Calculated properties

* α-lithium aluminate [R-3m], +0.8% strain applied along the [1-100] axis: DFT (PBE) atomic volume 8 Å³/atom; vs lab value: unstrained LiAlO2 (P41212): volume 10.52 Å³/atom (diffraction)
* cryolite-type GdNa3Br6: PBE+U atomic volume 31 Å³/atom
* rhombohedral ordered In0.5Ga0.5N [R3m]: DFT (LDA) enthalpy of formation -0.4 eV/atom
* BaTiO3 [Amm2]: hybrid DFT (HSE06) calculated direct band gap 3.789 eV; vs lab value: BaTiO3 (tetragonal, P4mm): smallest direct gap 3.05 eV (single crystal, 298 K, from k^2 extrapolation, optical absorption edge)
* monoclinic ordered Cd0.75Zn0.25Se [Cm]: PET-MAD-S 1.6 (machine-learned potential) arithmetic mean of the Voigt and Reuss shear moduli 17.60 GPa, isotropic Young's modulus in the Voigt–Reuss–Hill (VRH) scheme 47.30 GPa
* orthorhombic Ni2Lu2O5 [Pbam]: PBE+U net spin moment 0.0 μ_B/atom
* monoclinic ordered TiNiGe0.25Si0.75 [Pm]: DFT (PBEsol) minimum first-shell distance around Ge 2.342 Å, longest Ge–neighbour distance in the first coordination sphere 2.635 Å
* hexagonal ZnS (zinc sulfide) [P63mc]: DFT (PBEsol) a-axis lattice constant 3.786 Å, lattice constant c 43.30 Å, ρ_calc 4.214 g cm⁻³, average nearest-neighbor distance 2.319 Å, minimum first-shell distance around S 2.318 Å, longest S–neighbour distance in the first coordination sphere 2.323 Å; vs lab value: ZnS (α (hexagonal), P63mc): density 4.09 g/cm³ (theoretical density)
* cubic GaNbSr2O6 [Fm-3m]: HSE06@PBE calculated direct band gap 5.272 eV; vs lab value: GaNbSr2O6 (I4/m): band gap 3.8 eV (powder, diffuse reflectance)
* trigonal Al2Ga4N5P [P3m1], +2.4% biaxial strain parallel to (0001): LAK DOS within ~0.4 eV of E_F 0.029 states/eV per atom
* beta-lithium aluminum hydride, ε = +2% along [001], all other strain components zero: PBE+D3(BJ) calculated band-gap energy 3.8 eV
* SiSSe [P3m1]: PBE+D3(BJ) atomic volume 19 Å³/atom
* orthorhombic AlMnHg2O5 [Ima2]: DFT (r2SCAN) net spin moment 0.4 μ_B/atom
* monoclinic TeCrO6 [Pm]: HSEsol calculated direct band gap 2.640 eV
* tetragonal TiSeN2S [I-4m2]: DFT (PBE) atomic volume 15 Å³/atom
* hcp Cu [P63/mmc]: DFT (LDA) DOS within ~0.2 eV of E_F 0.313 states/eV per atom, average band velocity magnitude at E_F 10.15 10⁵ m/s